We ran HSE06+D3 on magnesium selenite (space group R-3, no. 148) and found that its calculated band gap is 5.61 eV.
We ran HSE06 on ThNI (space group P4/nmm) and found that its calculated band gap is 3.76 eV.
We ran HSE06 on FNO4Th3 (space group P3m1, no. 156) and found that its calculated band gap is 4.43 eV.
We ran HSE06 on YAlGeO5 (space group Pbam) and found that its calculated band gap is 5.95 eV.
We ran r2SCAN on CoFeLaP2 (space group I-4m2, no. 119) and found that its calculated band gap is 0.00 eV.
We ran r²SCAN+rVV10 on AlLi3Se3 (space group P222_1, no. 17) and found that its calculated band gap is 3.32 eV.
When aluminum antimonate (space group I4_1md, no. 109) is calculated with HSE06, the calculated band gap is 3.52 eV.
When Li2S3Sn (space group Imm2, no. 44) is calculated with HSE06, the calculated band gap is 2.63 eV. Measurements on Li2S3Sn (monoclinic, C2/c) find a band gap of 2.38 eV.
We ran r2SCAN on Li2MgSi (space group F-43m) (no spin) and found that its calculated band gap is 0.29 eV.
When platinum digermanide (space group Pnnm, no. 58) is calculated with r²SCAN+rVV10, the calculated band gap is 0.00 eV. As measured, it has a band gap of 0 eV (metallic, no gap).
When TlOF (space group Pmmn) is calculated with r²SCAN+rVV10, the calculated band gap is 0.00 eV.
When RbKCuP (space group P21/m) is calculated with HSE06, the calculated band gap is 1.85 eV.
When johachidolite (AlB3CaO7) is calculated with DD-r²SCANH, the calculated band gap is 9.08 eV.
When AsI3Zn3 (space group Cmc2_1, no. 36) is calculated with HSE06, the calculated band gap is 2.59 eV.
We ran HSE06 on K2MgO6Se2 (space group R-3m, no. 166) and found that its calculated band gap is 6.08 eV.
We ran r2SCAN on Cu2Er2Mg (space group P4/mbm, no. 127) (remark: 4f levels left out) and found that its calculated band gap is 0.00 eV.
When SrY2O4 (space group Fd-3m) is calculated with DD-r²SCANH with spin-orbit coupling, the calculated band gap is 6.60 eV. Experiment gives SrY2O4 (Pnma) a band gap of 6.1 eV (vacuum-ultraviolet reflectance).
When GeInNaO4 (space group Pnma, no. 62) is calculated with r²SCAN+rVV10, the calculated band gap is 3.00 eV.
We ran HSE06 on TlH4F5 (space group I41/a) and found that its calculated band gap is 6.47 eV.
When AuBe55 (space group P-6, no. 174) is calculated with r2SCAN, the calculated band gap is 0.00 eV.
We ran r2SCAN on calcio-olivine (dicalcium silicate) and found that its calculated band gap is 4.80 eV.
When MgGa2Se4 (space group P-42m) is calculated with HSE06+D3, the calculated band gap is 2.38 eV. Measurements on MgGa2Se4 (defect chalcopyrite-like, tetragonal, I-4) find a band gap of 2.96 eV (powder, 300 K, UV-Vis-NIR diffuse reflectance).
When BeZr6I12 (space group R-3) is calculated with HSE06, the calculated band gap is 1.40 eV.
We ran r2SCAN on Rb3Mg(PH2)2(PO4) (space group P-1) and found that its calculated band gap is 2.49 eV.